DFT results

Compound, Space group, Case, Method, Computed smallest direct gap [eV], lab value
BrClCuLi, P3m1, -, optB88-vdW, 0.976, -
GaInN4Sc2, Cmmm, -, HSE06, 1.552, -
I4PbSn, R-3m, -, PBEsol0, 3.095, -
ordered Sc0.75In0.25N, C2/m, at a pressure of 3 GPa, r2SCAN, 1.787, -
BiCuFN, P3m1, -, r2SCAN, 0.833, -
B4 MgO, -, (10-10)-plane biaxial strain: +2%, r²SCAN+D3(BJ), 4.239, unstrained MgO (Fm-3m): band gap 7.6 eV
FHgI, P-4m2, -, LDA, 0.718, -
MgO8W2Zn, P2, -, HSE06@PBE, 4.917, -
ordered Cd0.25Mg0.75S, P3m1, -, PBEsol, 2.044, -
ordered Hf0.5Zr0.5O2, P-4m2, "ε_[001] = +0.8%, uniaxial", HSE06@PBE, 6.420, -
HgMg2STe3Zn, Pmm2, (001)-plane biaxial strain: -0.5%, HSE06@PBE, 1.405, -
Al2AsB2N3, P-6m2, -, HSE06@PBE, 0.933, -
MgN2Si, P3m1, at a pressure of 3 GPa, GW (G0W0 from PBE), 2.950, "MgN2Si (Pna21): smallest direct gap 6.35 eV (film, optical transmittance)"
ordered Mg0.5Zn0.5S, Cm, -, HSE06@PBE, 3.947, -
Cl8ScTa, P2, (001)-plane biaxial strain: +1%, HSE06, 3.240, -
cubic O2Zr, -, -, r2SCAN, 4.272, "O2Zr (monoclinic, P21/c): smallest direct gap 5.3 eV (electron energy loss spectroscopy)"